[HSE06 hybrid DFT] (100)-oriented Cu1 Ge2 La1 Rh1 surface in I4̄m2, 6.3 Å slab (remark: doubtful: it includes the strain energy of another functional's geometry): surface energy γ = 1.3 J/m2
[r2SCAN meta-GGA] (010)-oriented S2 Sc6 Se3 Si1 surface in C2/m, 11.2 Å slab: mean density of states in a window of roughly ±0.2 eV centred on E_F = 0.582 states/eV per atom
[r2SCAN meta-GGA] Cu6 Mg1 Zn6 in P6/mmm: unit-cell parameter a = 4.923 angstrom, unit-cell parameter c = 8.388 angstrom, mass density = 7.525 g/cm3, avg. NN distance r_NN = 2.532 angstrom, shortest interatomic distance = 2.462 angstrom
[HSE06 hybrid DFT] Ti3SnN in Cmcm, Mo substituting for Ti (15-fold site), 1 in 18: mean density of states in a window of roughly ±0.4 eV centred on E_F = 0.419 states/eV per atom
[r2SCAN meta-GGA] (001)-oriented Ga2 La5 surface in C2/c, 8.7 Å slab: surface energy γ = 0.8 J/m2
[OFR2] Zr4AsN2S in P-6m2 (remark: doubtful: it includes the strain energy of another functional's geometry): formation energy from the elements = -1.7 eV/atom
[SevenNet-l3i5 (machine-learned potential)] ferroelectric rubidium dihydrogen phosphate in Fdd2, F incorporated on the O sublattice (next to 1 H and 1 P), 1 of 16 replaced: substitution energy E_sub = 0.6 eV
[HSE06+D3(BJ)] As1 Sb1 Se1 in C2/m: theoretical electronic band gap = 0.0 eV
[DFT (PBEsol)] Eu1 Hg3, film, in (0001) orientation,, about 8 Å thick, with yttrium in place of the outermost europium: avg. NN distance r_NN = 3.122 angstrom, thickness between the outermost atoms = 5.279 angstrom, separation between a replacement atom and the closest atom in the rest of the thin film = 3.054 angstrom
[HSE06 hybrid DFT] (100)-oriented Cu1 Mo1 Ti6 surface in I4/mmm, 10.7 Å slab: vacuum work function = 4.1 eV
[HSE06 hybrid DFT] (010)-oriented Pd1 Si1 Ti1 surface in Pnma, 3.7 Å slab: theoretical electronic band gap = 0.0 eV
[r2SCAN meta-GGA] (100)-oriented In1 Mg2 Rh3 surface in Cmmm, 11.0 Å slab: vacuum work function = 4.4 eV
[DFT-LDA] (010)-oriented Ir1 P1 Te1 surface in Pca2₁, 18.2 Å slab (remark: doubtful: it includes the strain energy of another functional's geometry): surface energy γ = 1.1 J/m2
[r2SCAN+rVV10] Br6 Ge1 Pb2 in P3̄1m, neutral interstitial Ar, 27-atom cell, chemical potentials of the pure elements: defect formation enthalpy ΔH_f = 0.9 eV
[HSEsol] (001)-oriented Ca2 N2 Rh1 surface in I4/mmm, 18.4 Å slab: mean density of states in a window of roughly ±0.2 eV centred on E_F = 0.498 states/eV per atom
[HLE17] Ba2Sr2SeTe3 in Cmmm: directional harmonic mean hole mass ⟨1/m_h*⟩⁻¹ = 0.628 m_0
[DFT (PBEsol)] Ce1 In5 Rh1 in P4/mmm: unit-cell parameter a = 4.630 angstrom, unit-cell parameter c = 7.432 angstrom [measured: a = 4.656, c = 7.542 Å (single crystal, single-crystal diffraction)]
[HSE12] (100)-oriented Al2 B2 Fe3 surface in Cmmm, 5.8 Å slab (remark: doubtful: the cells may differ in a second way, such as a distortion that only some of them made, so their differences needn't come from the stated change): vacuum work function = 4.1 eV
[r2SCAN meta-GGA] Ni2Si in Fm-3m: unit-cell parameter a = 5.264 angstrom, mass density = 6.626 g/cm3, avg. NN distance r_NN = 2.279 angstrom, shortest interatomic distance = 2.279 angstrom [measured: Ni2Si (orthorhombic, Pnma): density 7.4 g/cm³ (298 K)]
[MACE-MPA-0 (machine-learned potential)] Ag1 Cd2 S4 Tl1 in I4̄2m: formation energy from the elements = -0.4 eV/atom
[r2SCAN meta-GGA] Si1 Sn1 in Cm, Ga incorporated on the Sn sublattice (next to 4 Si), x_Ga = 25%: unit-cell parameter a = 14.16 angstrom, lattice parameter b = 4.041 angstrom, unit-cell parameter c = 7.206 angstrom, average bond length at the dopant site (4 nearest neighbors) = 2.471 angstrom, lattice volume change on a per-atom basis = -6.253 %
[DFT (PBEsol)] (112̄0)-oriented Rb1 Se2 Sm1 surface in R3̄m, 4.3 Å slab: mean density of states in a window of roughly ±0.2 eV centred on E_F = 1.984 states/eV per atom, spin polarisation near the Fermi level = 99.99 %, highest spin magnetic moment among all atomic sites = 5.285 μ_B
[r2SCAN+SOC] Zr3Nb2Sn3 in P63/mcm, In substituting for Sn, 1 in 12: substitution energy E_sub = 0.5 eV
[r2SCAN meta-GGA] SrScPt2Zn in I-4m2, (100) surface, 4.2 Å film: vacuum work function = 3.3 eV